Computed values

Al substituting for Ni in BaNi2As2O8 (R-3) (1 in 8) was studied in HSE06 (remark: doubtful: the moment doesn't fit the electron count, so bands are partly filled on this k-mesh), where its calculated maximum bandgap in the neighbourhood of the Fermi energy equals 4.441 eV, its calculated energy gap between occupied and unoccupied states equals 0.000 eV, its total spin magnetic moment of the cell equals 13.25 μ_B and its maximum local spin moment equals 1.716 μ_B.
johannsenite (CaMnSi₂O₆) was studied in PBE0 (remark: not the ground state), where its calculated maximum bandgap in the neighbourhood of the Fermi energy equals 5.153 eV, its calculated energy gap between occupied and unoccupied states equals 5.153 eV and its maximum local spin moment equals 4.408 μ_B.
Within r2SCAN, Sn substituting for As (SnAs) (site 2 of 2) in Ga₆PAs₅ (No. 157) (sublattice concentration 1/15) is found to have a calculated maximum bandgap in the neighbourhood of the Fermi energy of 0.834 eV and a calculated energy gap between occupied and unoccupied states of 0.000 eV.
Within HSE06, a neutral vacancy on the K sublattice (VK) (18-fold site) in K₃Cu₃As₂ (No. 166) (32-atom host supercell) is found to have a calculated maximum bandgap in the neighbourhood of the Fermi energy of 1.626 eV and a calculated energy gap between occupied and unoccupied states of 0.000 eV.
Within DD-PBE0, a neutral vacancy on the C sublattice (VC) in LiCO₂ (No. 14) (32-atom host supercell) is found to have a calculated maximum bandgap in the neighbourhood of the Fermi energy of 7.128 eV and a calculated energy gap between occupied and unoccupied states of 7.128 eV.
InGa₂AlP₄ (No. 25) was studied in PBEsol, where its calculated maximum bandgap in the neighbourhood of the Fermi energy equals 1.419 eV and its calculated energy gap between occupied and unoccupied states equals 1.419 eV.
Within TASK, Sn₃Ge₅Se₅Te₃ (No. 8) is found to have a calculated maximum bandgap in the neighbourhood of the Fermi energy of 1.103 eV and a calculated energy gap between occupied and unoccupied states of 1.103 eV.
A neutral vacancy on the Ta sublattice (VTa) (site 1 of 2) in K₂NaTa₃O₉ (No. 164) (45-atom host supercell) was studied in r²SCAN0, where its calculated maximum bandgap in the neighbourhood of the Fermi energy equals 2.501 eV, its total spin magnetic moment of the cell equals 1 μ_B and its maximum local spin moment equals 0.155 μ_B.
Within r2SCAN, Sb substituting for S (SbS) in monoclinic AgCNS (sublattice concentration 1/8) is found to have a calculated maximum bandgap in the neighbourhood of the Fermi energy of 1.797 eV and a calculated energy gap between occupied and unoccupied states of 0.316 eV. Measurements on AgCNS (C2/c) find a band gap of 3.4 eV (powder, nanostructure, diffuse reflectance).
Ga2Al3BAs6 (Cm) was studied in HSE06, where its calculated maximum bandgap in the neighbourhood of the Fermi energy equals 1.325 eV and its calculated energy gap between occupied and unoccupied states equals 1.325 eV.
A neutral vacancy on the Ac sublattice (VAc) in a sheet of AcPtI (24-atom host supercell) was studied in HSE06, where its calculated maximum bandgap in the neighbourhood of the Fermi energy equals 1.092 eV and its calculated energy gap between occupied and unoccupied states equals 0.000 eV.
A neutral As-on-P antisite in CdSiAsP (I212121) (32-atom cell) was studied in r2SCAN, where its calculated maximum bandgap in the neighbourhood of the Fermi energy equals 1.469 eV and its calculated energy gap between occupied and unoccupied states equals 1.469 eV.
Within PBE0, a neutral Zn vacancy (site 3 of 5) in MgZn5S2Se4 (Cm) (24-atom cell) (remark: doubtful: the run may have ended in a false, metastable or unconverged electronic or spin state) is found to have a calculated maximum bandgap in the neighbourhood of the Fermi energy of 2.719 eV, a calculated energy gap between occupied and unoccupied states of 0.000 eV, a total spin magnetic moment of the cell of 0.500 μ_B and a maximum local spin moment of 0.164 μ_B.
Within HSE06, Sc substituting for Sr (ScSr) in antiferrodistortive SrTiO₃ (sublattice concentration 1/8) is found to have a calculated maximum bandgap in the neighbourhood of the Fermi energy of 3.716 eV and a calculated energy gap between occupied and unoccupied states of 0.000 eV. When undoped SrTiO3 (I4/mcm) is measured, the band gap is 3.2 eV (single crystal, 4.2 K, spectroscopic ellipsometry).
Within N12-SX, KH₄F₅ (No. 15) is found to have a calculated maximum bandgap in the neighbourhood of the Fermi energy of 10.09 eV and a calculated energy gap between occupied and unoccupied states of 10.09 eV.
Within r²SCAN+rVV10, La3Mn2Sb3O14 (R-3m) is found to have a calculated maximum bandgap in the neighbourhood of the Fermi energy of 0.866 eV and a calculated energy gap between occupied and unoccupied states of 0.866 eV.
Ag substituting for Zn (AgZn) (next to 4 Te) in Zn₃STe₂ (No. 21) (sublattice concentration 1/12) was studied in r2SCAN, where its calculated maximum bandgap in the neighbourhood of the Fermi energy equals 0.368 eV and its calculated energy gap between occupied and unoccupied states equals 0.000 eV.
A neutral vacancy on the Hf sublattice (VHf) in MgHfO₃ (No. 148) (40-atom host supercell) was studied in HSE06, where its calculated maximum bandgap in the neighbourhood of the Fermi energy equals 3.923 eV, its calculated energy gap between occupied and unoccupied states equals 0.000 eV, its total spin magnetic moment of the cell equals 4 μ_B and its maximum local spin moment equals 0.758 μ_B.
Bi substituting for Sn (site 1 of 2) in BeZnSn2As4 (I-4) (1 in 10) was studied in B1WC (remark: doubtful: a hybrid seldom loses a moment, so this one has probably kept a false state from its start), where its calculated maximum bandgap in the neighbourhood of the Fermi energy equals 0.674 eV, its calculated energy gap between occupied and unoccupied states equals 0.000 eV, its total spin magnetic moment of the cell equals 0.000 μ_B and its maximum local spin moment equals 0.000 μ_B.
Hf substituting for Cu (HfCu) in CuBC₄N₄ (No. 215) (sublattice concentration 1/4) was studied in HSE06, where its calculated maximum bandgap in the neighbourhood of the Fermi energy equals 2.553 eV, its calculated energy gap between occupied and unoccupied states equals 0.314 eV, its total spin magnetic moment of the cell equals 1 μ_B and its maximum local spin moment equals 0.426 μ_B.
Within HSE06, Ni substituting for Fe (NiFe) in CaFeSbO₅ (No. 15) (sublattice concentration 1/4) is found to have a calculated maximum bandgap in the neighbourhood of the Fermi energy of 3.054 eV, a calculated energy gap between occupied and unoccupied states of 3.054 eV, a total spin magnetic moment of the cell of 2 μ_B and a maximum local spin moment of 3.965 μ_B.
Within HSE06, the neutral Kr interstitial (Krᵢ) in NaGeP (No. 156) (72-atom host supercell) is found to have a calculated maximum bandgap in the neighbourhood of the Fermi energy of 1.317 eV and a calculated energy gap between occupied and unoccupied states of 1.317 eV.
A neutral vacancy on the Mg sublattice (VMg) (site 2 of 2) in Mg₂Sn₃ZnO₆ (No. 6) (24-atom host supercell) was studied in rev-vdW-DF2 (remark: doubtful), where its calculated maximum bandgap in the neighbourhood of the Fermi energy equals 1.073 eV.
Se substituting for O in delafossite AgAlO2 (R-3m) (1 in 26) was studied in AM05, where its calculated maximum bandgap in the neighbourhood of the Fermi energy equals 1.340 eV and its calculated energy gap between occupied and unoccupied states equals 1.340 eV. Measurements on undoped AgAlO2 (R-3m) find an optical gap of 3.6 eV (powder, diffuse reflectance).